Calculated properties

## VFeF6 (R-3), +2% biaxial strain in the (0001) plane, other dimensions held
GGA-PBEsol results
total magnetic moment per atom: 0.4 Bohr magnetons per atom

## Cu5Fe4 (I4/mmm)
HSE results
remark: doubtful: it relaxed to a cell whose proportions differ from the given one's by over 8%
total magnetic moment per atom: 1.4 Bohr magnetons per atom

## Ba2F2FeO2 (I4/mmm), constrained to the Sr2FeO2F2 lattice
r²SCAN results
total magnetic moment per atom: 0.5 Bohr magnetons per atom

## NiPt (R-3m), biaxially strained by +1.5% in the (10-10) plane
GGA-PBEsol results
total magnetic moment per atom: 0.5 Bohr magnetons per atom
lab value: unstrained Ni0.5Pt0.5 (alloy, Fm-3m): saturation moment per atom = 0.22 μB (average moment per atom)

## Cu2NiO4Si (P2/m), under uniaxial strain of +1.6% in the [001] direction
PBE0 results
total magnetic moment per atom: 0.2 Bohr magnetons per atom

## Cu3Ni2 (R-3m)
GGA-PBEsol results
total magnetic moment per atom: 0.1 Bohr magnetons per atom

## AlNi2Rh (P4/mmm)
r2SCAN+rVV10 results
total magnetic moment per atom: 0.3 Bohr magnetons per atom

## CuEu2Zn (R3m)
r2SCAN+D3(BJ) results
total magnetic moment per atom: 3.8 Bohr magnetons per atom